Computed values

When Al$_{2}$GaAsSb$_{2}$ [Imm2, no. 44] (P = 1.5 GPa) is calculated with PET-OMat-S (machine-learned potential), the average volume per atom is 27 A^3/atom.
When BiAuSe$_{2}$ [P3m1, no. 156] is calculated with GGA-PBEsol, the average volume per atom is 29 A^3/atom.
We ran r²SCAN on ytterbium titanate [Fd$\bar{3}$m, no. 227] and found that its average volume per atom is 11 A^3/atom. When it is measured, the volume is 11.48 Å³/atom (293 K, diffraction).
We ran PBE+D4 on Li$_{2}$RbSb [Fm$\bar{3}$m, no. 225] and found that its average volume per atom is 25 A^3/atom.
When Ga$_{2}$InN$_{3}$ [P3m1, no. 156] (uniaxial strain ∥ [1$\bar{1}$00]: +1.2%) is calculated with GGA-PBEsol, the average volume per atom is 13 A^3/atom.
When Mn3ZnN [Pm-3m] is calculated with GGA-PBE (remark: not the ground state), the average volume per atom is 11 A^3/atom. Experimentally, it has a volume of 11.88 Å³/atom (diffraction).
We ran PET-OMat-S (machine-learned potential) on Ti$_{3}$SiSe$_{8}$ [C2/m, no. 12] (-0.8% biaxial strain parallel to (100)) and found that its average volume per atom is 22 A^3/atom.
We ran PET-MAD-S 1.6+D3(BJ) (machine-learned potential) on SrTiO3 [R3m] and found that its average volume per atom is 12 A^3/atom. In experiments on SrTiO3 (Pm-3m), the volume is 11.91 Å³/atom (diffraction).